DFT results

Formula	Symmetry	Case	Theory	Result	lab value
AgAu5Ge	P4/mmm	-	r²SCAN	formation energy 0.0 eV per atom	-
LaNi2Si2	I4/mmm	(112) face, no spin	r²SCAN	surface energy 1.4 J/m²	-
BaPbBr2F2	P4mm	(111) surface	r²SCAN	surface energy 0.3 J/m²	-
CaCuGe	P-6m2	-	r²SCAN	volume 20 Å³ per atom	CaCuGe (Pna21): volume 19.46 Å³/atom (diffraction)
CuInSnSe4	I-4	-	HSE06+D3	calculated least direct gap 1.34 eV; calculated band gap with spin-orbit coupling 1.23 eV; density 5.73 g/cm³; energy above competing phases 24 meV/atom	CuInSnSe4 (tetragonal): band gap 0.71 eV, density 5.7 g/cm³ (experimental)
Mg2CdTe3	Cmc2_1	-	r2SCAN+rVV10	formation energy -0.9 eV per atom	-
Y3BiO6	R-3	zirconium replacing yttrium (ZrY)	r2SCAN, against HSE06's band edges	defect's donor level, below the conduction-band bottom 1.23 eV; defect's acceptor level, above the valence-band top 2.61 eV; defect's deepest level, from the nearer band edge 1.23 eV	-
grumiplucite (Bi2HgS4)	-	-	r2SCAN+rVV10	energy of a vacancy of S in a face 1.26 eV	-